Computed values

crystal, symmetry, system, theory, remark, result, experiment
Be3ZnO4 (beryllium zinc oxide), #121, "(100) slab, slab thickness = 4.0 Å", GGA-PBEsol, -, "calculated direct gap E_g,dir 0.275 eV", -
BaIrP (barium iridium phosphide), #64, "(001) slab, slab thickness = 15.4 Å", HSE, -, calculated energy gap 0.00 eV, -
intermetallic Ca3Zn4, #12, "In substitutional on Zn (8-fold site), sublattice concentration 1/20", SG4, doubtful: it includes the strain energy of another functional's geometry, energy of substitution -0.46 eV, -
Ga2In4P5As, #8, "Ge substitutional on P (site 2 of 5), sublattice concentration 1/15", r2SCAN+D3(BJ), -, energy of substitution 1.76 eV, -
intermetallic TaV5W6, -, "film, in (001) orientation,, ~13 Å slab cut parallel to the {110} planes of the cubic parent structure", r²SCAN, -, DOS near E_F (about ±0.2 eV) 0.842 states/eV per atom, -
Ge5Si3C2, #44, -, GGA-PBEsol, -, ΔH_f 0.37 eV/atom, -
In2AgSbTe2, #36, -, r2SCAN+D4, doubtful: it includes the strain energy of another functional's geometry, ΔH_f -0.23 eV/atom, -
wolfram, #229, -, r²SCAN, -, polycrystalline Poisson's ratio ν (Hill average) 0.286; polycrystalline longitudinal sound velocity 5.277 km/s; polycrystalline shear wave velocity 2.890 km/s; Debye temperature Θ_D from the average sound velocity 381.5 K, "Poisson's ratio 0.28 (bulk), longitudinal speed of sound 5.18 km/s (ultrasonic), transverse speed of sound 2.89 km/s (polycrystal, 295 K), Debye temperature 315 K (average value)"
Sc4As3Se, #221, -, BEEF-vdW, -, DOS near E_F (about ±0.4 eV) 0.280 states/eV per atom, -
Ba2AgCu, P21/m, -, MS-B86bl, doubtful: it includes the strain energy of another functional's geometry, ΔH_f -0.10 eV/atom, -
Rh6SrGe3Si, #187, "neutral C interstitial, 33-atom cell, chemical potentials of the pure elements", HSE, doubtful: it includes the strain energy of another functional's geometry, defect formation energy 2.07 eV, -
CsErS2 (cesium erbium sulfide), #166, "(11-20) slab, slab thickness = 8.1 Å", GGA-PBEsol, "doubtful: the run may have ended in a false, metastable or unconverged electronic or spin state", EA 4.08 eV, -
CdHgZn3Te5 (cadmium mercury zinc telluride), #8, "(010) slab, slab thickness = 4.4 Å", r²SCAN, -, EA 3.21 eV, -
W3NbS4Te4, #6, "Cl substitutional on S (site 2 of 4), sublattice concentration 1/8", HSE06+D3(BJ), -, DOS near E_F (about ±0.4 eV) 0.247 states/eV per atom, -
silver antimony disulfide(010) slab, #13, slab thickness = 11.4 Å, GGA-PBEsol, -, surface energy γ 0.26 J/m², -
intermetallic W2CoNi(010) slab, #12, slab thickness = 8.3 Å, LDA, -, DOS near E_F (about ±0.2 eV) 1.253 states/eV per atom, -
gold, #225, "In on a lattice site, sublattice concentration 1/27", OFR2, doubtful, DOS near E_F (about ±0.4 eV) 0.266 states/eV per atom, -
FrYO2 (francium yttrium oxide), #194, "(11-20) slab, slab thickness = 8.9 Å", BEEF-vdW, -, "calculated direct gap E_g,dir 1.159 eV", -
intermetallic La2Pd6Sn(10-11) slab, #164, slab thickness = 7.7 Å, optB86b-vdW, -, calculated energy gap 0.00 eV, -
Zr3TiN4 (zirconium titanium nitride), #139, -, GGA-PBEsol, -, V/N 11.3 A^3/atom, -
CuCdHgGaSe4, C2, -, r²SCAN, -, ρ 6.234 g/cm³; mean NN distance 2.494 Å; average bond length from Hg to its 4 closest atoms 2.671 Å; average bond length from Cd to its 4 closest atoms 2.648 Å, -
intermetallic Cs4CdZnPb2, #12, -, HSE, -, calculated largest energy gap near the Fermi level 0.568 eV; calculated occupied-unoccupied gap 0.568 eV, -
intermetallic ScPtPd2, #123, -, r²SCAN, -, DOS near E_F (about ±0.4 eV) 0.655 states/eV per atom, -
NiLaO6I(11-20) slab, #149, slab thickness = 10.4 Å, HSE, -, EA 5.07 eV, -
delta-Al3Pd2, -, -, v2-sregTM, -, DOS near E_F (about ±0.2 eV) 0.235 states/eV per atom, -
Ge2Si3C3, #6, "neutral vacancy on the Ge sublattice (site 1 of 2), 32-atom cell, chemical potentials of the pure elements", rev-vdW-DF2, doubtful: it includes the strain energy of another functional's geometry, defect formation energy -0.53 eV, -
aluminium tetraoxycarbide, #36, "Co substitutional on Al (site 3 of 3), sublattice concentration 1/16", B1WC, -, calculated largest energy gap near the Fermi level 2.490 eV; calculated occupied-unoccupied gap 2.490 eV; net μ_spin per cell 4 Bohr magnetons; largest atomic spin magnetic moment 2.883 Bohr magnetons, -
intermetallic Ru2CoCu, #187, -, GGA-PBEsol, without LO-TO splitting, highest optical phonon frequency at Γ 304 cm⁻¹, -
Ti3Zn3N (titanium zinc nitride), #227, "Mg substitutional on Zn (6-fold site), sublattice concentration 1/12", GGA-PBEsol, -, DOS near E_F (about ±0.4 eV) 0.728 states/eV per atom, -
Zr2Hf3SSe9, #156, "neutral vacancy on the Se sublattice (site 8 of 9), 45 atoms per supercell", r2SCAN+D3(BJ)-ATM, "doubtful: the moment doesn't fit the electron count, so bands are partly filled on this k-mesh", net μ_spin per cell 1.804 Bohr magnetons; largest atomic spin magnetic moment 0.261 Bohr magnetons, -
copper indium ditelluride, #160, "neutral Cu-on-In antisite, 28-atom cell, chemical potentials of the pure elements", SevenNet-l3i5 (machine-learned potential), -, defect formation energy 0.68 eV, -
ScAu3, Pmmn, -, TASK, -, DOS near E_F (about ±0.2 eV) 0.336 states/eV per atom, -